1. As₂S₂Se (R3m, No. 160), +1% equibiaxial strain in (0001): LAK calculated band gap 1.0 eV; vs observed: unstrained As2S2Se (amorphous): optical gap = 1.79 eV (298 K, glass; edge at 15% transmission, 0.178 cm thick (absorption about 8 cm-1), optical transmission)
2. Ga₈Se₅S₃ (P3m1, No. 156): rVV10 calculated band gap 0.5 eV
3. Sr₂CaBi₂ (Cmc2₁, No. 36): B3LYP calculated band gap 1.3 eV
4. C₁₂H₁₄Ru (P2₁2₁2₁, No. 19): HSE06+D3(BJ) calculated band gap 4.2 eV
5. W₅Al₂C₃ (R-3m, No. 166), under 15 GPa: OFR2 calculated band gap 0.0 eV
6. Ca₄TeSF₄ (Cmmm, No. 65): M11-L calculated band gap 2.9 eV
7. cubic potassium manganese chloride, under 4 GPa: DD-r2SCANH calculated band gap 7.0 eV
8. GaAlPAs (Pmm2, No. 25): GW (G0W0@HSE06) calculated band gap 2.2 eV
9. YSn₂ (I4₁/amd, No. 141): GAM (remark: doubtful: it relaxed to a cell whose proportions differ from the given one's by over 8%) calculated band gap 0.0 eV
10. AgAuS₂ (C2/m, No. 12): HSE06+D3(BJ) (remark: doubtful) calculated band gap 0.4 eV
11. Ti₂Fe (I4/mmm, No. 139), (110) in-plane biaxial strain of +1.5%, no out-of-plane cell relaxation: PBEsol calculated band gap 0.0 eV
12. TaMoIrRh (Pmmm), on the lattice of WMoIrRh: LDA calculated band gap 0.0 eV
13. ZnZr₄In₅ (P4/mmm, No. 123), same cell size and shape as MgZr₄In₅: HSE06 calculated band gap 0.0 eV
14. Ba₅As₂OSe (P4/mmm, No. 123): TPSSh calculated band gap 1.2 eV
15. MgCd3Se2Te2 (P3m1): vdW-DF2 calculated band gap 0.4 eV
16. MgGeIn₂Ga₂O₈ (Cm, No. 8): HSE06 calculated band gap 2.2 eV
17. Ruddlesden-Popper Ba2SnO4 (I4/mmm), +1% uniaxial strain along [110]: HSE06 calculated band gap 4.4 eV
18. Rb₂Au₆SnGe (R3m, No. 160): HSE06 calculated band gap 0.2 eV
19. LiAg₂TaSe₄ (Ima2, No. 46): PBEsol calculated band gap 0.0 eV
20. Sr₂InAg₄Ga₃ (P-4m2, No. 115): vdW-DF2 calculated band gap 0.0 eV
21. Rh₆NiPt (Cmmm, No. 65): PBEsol+DMFT calculated band gap 0.0 eV
22. Zn2GeO4 (R-3), -1% uniaxial strain along [0001]: AM05 calculated band gap 2.2 eV; vs observed: unstrained Zn2GeO4 (R-3): band gap = 4.68 eV
23. TiCu5 (F-43m), +1% uniaxial strain along [110]: HISS calculated band gap 0.0 eV
24. tetragonal BTO: GW (G0W0@PBE) calculated band gap 3.3 eV; vs observed: band gap = 3.1 eV (powder, diffuse reflectance)